DFT results

[r2SCAN+U+rVV10] Tl2VBr2Cl4 (C2/m): stiffness coefficient c44 = 7.5 GPa, stiffness coefficient c55 = 15.6 GPa, stiffness coefficient c66 = 9.3 GPa, stiffness coefficient c15 = -0.5 GPa, stiffness coefficient c25 = 0.0 GPa, stiffness coefficient c35 = -0.5 GPa
[r2SCAN+U] KNa2PuI6 (R3): enthalpy of formation = -1.52 eV atom⁻¹
[DFT (r2SCAN)] LaYPd5Ge2 (P4/mmm): 5d-projected electron count per La site in the occupied bands = 2.1, band center ε_5d − EF of occupied La states = -3.09 eV, 4f-projected electron count per La site in the occupied bands = 0.2, band center ε_4f − EF of occupied La states = -2.81 eV, 4d-projected electron count per Y site in the occupied bands = 1.8, band center ε_4d − EF of occupied Y states = -2.67 eV
[DFT (r2SCAN)] HfCo (Cmcm): enthalpy of formation = -0.33 eV atom⁻¹; vs measured: HfCo (Pm-3m): formation enthalpy = -95 kJ/mol (experimental value quoted from Guo and Kleppa)